Calculated properties

Calculations on an isolated sheet of tetragonal CdMoO6Te (P-421m, no. 113) (1 layer) with GGA-PBE (remark: doubtful: it includes the strain energy of another functional's geometry) yield a formation energy of -1.42 eV per atom. With LAK, we obtain for an isolated sheet of InSb3Se3Te3 a theoretical band gap of 0.73 eV. With GGA-PBEsol, we obtain for Mn2PAs (Pmc21) a lattice constant a of 3.249 Å, a lattice constant b of 5.906 Å, a lattice constant c of 5.278 Å, a density of 7.076 g/cm³, a mean distance to the nearest neighbour of 2.284 Å and a shortest distance between two atoms of 2.242 Å. With r²SCAN, we obtain for C substituting for N in Ti3N2 (R-3c) (12.5% C) a density of states within about 0.4 eV of the Fermi level of 0.530 states/eV per atom. With PBE0@PBE, we obtain for an isolated sheet of rhombohedral BiBr6Sb (R3, no. 146) (2 layers) an electron affinity of 3.69 eV. With GGA-PBE, we obtain for the B1 CTa(001) surface (4.5 Å film) a density of states within about 0.2 eV of the Fermi level of 0.362 states/eV per atom. With LDA, we obtain for an isolated sheet of monoclinic HfS4Ti (P2/m, no. 10) (2 layers) an electron affinity of 5.97 eV. Calculations on monoclinic In2O3 (C2/m, no. 12) with SevenNet-0 (machine-learned potential) yield a formation energy of -1.55 eV per atom. When In2O3 (Ia-3) is measured, the formation enthalpy is -930.9 kJ/mol (298 K). With GGA-PBE, we obtain for a neutral Sr vacancy in SrCa2F6 (I4/mmm) (36-atom cell) a net spin moment of the cell of 2 μB and a largest spin moment on one atom of 0.181 μB. With PET-OMat-S+D3(BJ) (machine-learned potential), we obtain for rhombohedral BiI6Sb (R3, no. 146) (remark: without LO-TO splitting) a highest zone-center phonon frequency of 152 cm⁻¹. With GGA-PBE, we obtain for trigonal AlKMo2O8 (P-3m1, no. 164) a volume of 16.6 Å³ per atom. With GGA-PBEsol, we obtain for the B20 AlPt(001) surface (P213, no. 198) (4.9 Å film) a work function of 4.72 eV. With rSCAN, we obtain for triclinic La9Pd4Pt2 (P1, no. 1) (remark: doubtful: it includes the strain energy of another functional's geometry) an energy of mixing from La3Pt2 and La3Pd2 in the R-3 structure of -2.105 meV/atom. Calculations on a gallium substitutional on aluminum (Ga_Al) (site 6 of 7) in rhombohedral Al7As4Sb3 (R3m, no. 160) (1 in 21) with GGA-PBE yield a theoretical widest gap near the Fermi level of 0.523 eV and a theoretical gap between filled and empty levels of 0.523 eV. As measured, Al7As4Sb3 (alloy, F-43m) has a band gap of 1.64 eV (film, photocurrent spectrum). With PBE+D3(BJ), we obtain for rhombohedral Al4As5Ga (R3m, no. 160) a theoretical band gap of 1.13 eV. Calculations on the tetragonal CoRu(110) surface (P4/mmm, no. 123) (3.6 Å film) with r2SCAN+rVV10 (remark: doubtful) yield a work function of 4.73 eV.